PBEsol+SOC run on Nb2CoAl3 in Cmmm finished: magnetic moment per atom = 0.1 μ_B/atom
DFT-PBEsol run on HfMn2Ga5 in I4/mmm, spins alternating (101) planes finished: magnetic moment per atom = 0.0 μ_B/atom
vdW-DF-cx run on CrPt2Sn in Fm-3m (remark: not the ground state) finished: magnetic moment per atom = 0.9 μ_B/atom
DFT-PBEsol run on Cr4FeAl5 in P4/mmm, on the lattice of Ti4FeAl5 finished: magnetic moment per atom = 1.2 μ_B/atom
optB88-vdW run on tetragonal CaCuFeGe₂ in I4̄m2 (remark: not the ground state) finished: magnetic moment per atom = 0.4 μ_B/atom
MS2 run on SnV2S5Te in P3m1, on the lattice of SnMo2S5Te finished: magnetic moment per atom = 0.2 μ_B/atom
DFT-r2SCAN run on Sr2Co2CuO5 in Amm2, on the lattice of Ca2Co2CuO5 finished: magnetic moment per atom = 0.5 μ_B/atom
LAK run on trigonal K₂BaMnV₂O₈ in P3̄m1 finished: magnetic moment per atom = 0.4 μ_B/atom
TM run on rhombohedral NiO in R3̄m, +0.75% axial strain in the [11̄00] direction finished: magnetic moment per atom = 0.0 μ_B/atom
DFT-HSE06 run on orthorhombic Ti₆Co₅Ir in Immm finished: magnetic moment per atom = 0.4 μ_B/atom
PBEsol+SOC run on trigonal Cs₂RuF₆ in P3̄m1 finished: magnetic moment per atom = 0.2 μ_B/atom
DFT-r2SCAN run on cubic MnCo₇ in Fm3̄m, biaxially strained by +1% in the (110) plane, cell otherwise fixed finished: magnetic moment per atom = 1.9 μ_B/atom
DFT (LDA) run on stannite Cu2MnSnS4 in I-42m finished: magnetic moment per atom = 0.6 μ_B/atom; vs observed: saturation moment per atom 0.5875 μB (in a saturating field, 1.4 K, vibrating-sample magnetometry)
WC run on rhombohedral RuBi₆O₁₂ in R3̄ finished: magnetic moment per atom = 0.1 μ_B/atom
DFT-PBEsol run on tetragonal SrCaRu₂O₆ in P4/mmm, using the SrCaSn₂O₆ cell parameters finished: magnetic moment per atom = 0.4 μ_B/atom
r2SCAN+rVV10 run on tetragonal TaIrNi₂ in P4/mmm, using the TaCoNi₂ cell parameters finished: magnetic moment per atom = 0.0 μ_B/atom
DFT-r2SCAN run on hexagonal Mn₃ZnC₂ in P6₃/mmc, ferromagnetic (112̄0) planes stacked antiferromagnetically finished: magnetic moment per atom = 0.0 μ_B/atom
DFT-r2SCAN run on half-Heusler NiMnSb in F-43m finished: magnetic moment per atom = 1.3 μ_B/atom; vs observed: saturation moment per atom 1.28 μB (C1b)
DFT-r2SCAN run on trigonal Rh₅Co in P3̄m1, biaxial ε∥ = +1%, (0001) plane finished: magnetic moment per atom = 0.5 μ_B/atom
rev-vdW-DF2 run on orthorhombic FeNbGe₂ in Pmmn, collinear uudd ordering finished: magnetic moment per atom = 0.0 μ_B/atom
DFT-PBEsol run on SrMnSn in P4/nmm finished: magnetic moment per atom = 0.0 μ_B/atom
v2-sregTM run on AlB2-type PuB₂, +2% axial strain in the [0001] direction (remark: not the ground state) finished: magnetic moment per atom = 1.3 μ_B/atom
r2SCAN+rVV10 run on monoclinic MnS₆F₂ in C2/m, FM spin arrangement finished: magnetic moment per atom = 0.6 μ_B/atom
DFT (LDA) run on Np3Se4 in I-43d, +2.4% uniaxial strain along [001] finished: magnetic moment per atom = 1.9 μ_B/atom
HSE03 run on orthorhombic La₄MnPdN₄ in Cmmm finished: magnetic moment per atom = 0.4 μ_B/atom
DFT-HSE06 run on orthorhombic Ca₂RuO₄ in Cmce, at p = 12 GPa finished: magnetic moment per atom = 0.3 μ_B/atom
DFT (LDA) run on CoCuAl2 in P4/mmm, on the lattice of RuCuAl2 finished: magnetic moment per atom = 0.1 μ_B/atom
DFT-PBEsol run on tetragonal Mn₂FeInN in P4/mmm finished: magnetic moment per atom = 0.7 μ_B/atom
DFT-r2SCAN run on tetragonal Nb₂TaVPb₄Sb₄ in I4mm finished: magnetic moment per atom = 0.2 μ_B/atom
MS1 run on rhombohedral Ni₂CoGaO₆ in R3, biaxial ε∥ = +3%, (0001) plane finished: magnetic moment per atom = 0.2 μ_B/atom
DFT-PBEsol run on monoclinic Sr₂FeNbO₆ in C2/m (remark: not the ground state) finished: magnetic moment per atom = 0.5 μ_B/atom
DFT-r2SCAN run on GdHgAsO in P4/nmm finished: magnetic moment per atom = 1.8 μ_B/atom